Compound	Symmetry	Case	Functional	Remark	Result	experiment
CaC2-I	-	uniaxial [110] strain of +1%	DFT-r2SCAN	-	calculated minimum direct band gap 2.725 eV	-
L12 YPt3	-	-	DFT-PBEsol	-	softest optical mode frequency at q = 0 (negative if unstable) 123.7 cm⁻¹; e-ph coupling constant 0.275; conduction-electron mean free path at 300 K 11.30 nm	-
rhombohedral BaTiO3	-	uniaxial [0001] strain of -3%	DFT (LDA)	doubtful: the result may have an error that comes from the set-up or the analysis	effective mass of electrons 0.81 m₀	unstrained BaTiO3 (P4mm): electron mass 6.5 m_e
ZB GaAs	-	P = 1.5 GPa	DFT-PBE	-	V/N 23 Å3/atom	GaAs (F-43m) at ambient pressure: volume 22.59 Å³/atom (diffraction)
gamma-TiAl	-	P = 5 GPa	DFT-PBEsol	-	softest optical mode frequency at q = 0 (negative if unstable) 285.1 cm⁻¹; phonon-limited basal-plane resistivity at 300 K 15.43 μΩ·cm; 300 K lattice-scattering resistivity along c 29.04 μΩ·cm; e-ph coupling constant 0.436; conduction-electron mean free path at 300 K 5.354 nm	TiAl (phase not stated) at ambient pressure: resistivity 48.5 μΩ cm (fused sample)
KZnAs	P63/mmc	+0.5% uniaxial strain along [0001]	DFT-PBEsol	-	softest optical mode frequency at q = 0 (negative if unstable) 44.24 cm⁻¹; mean κ_lat (T = 300 K) 3.085 W/(m K); phonon thermal conductivity perpendicular to the c-axis at 300 K 4.086 W/(m K); c-axis lattice thermal conductivity at 300 K 1.082 W/(m K); average lattice thermal conductivity of the isotopically pure crystal at 300 K 3.122 W/(m K)	-
Pd	Fm-3m	at 10 GPa	DFT-r2SCAN	-	e-ph coupling constant 0.354; conduction-electron mean free path at 300 K 8.961 nm	-
A15 V3Sn	Pm-3n	-	DFT-PBEsol	without LO-TO splitting	maximum zone-center phonon frequency (no LO-TO splitting) 264 cm⁻¹	-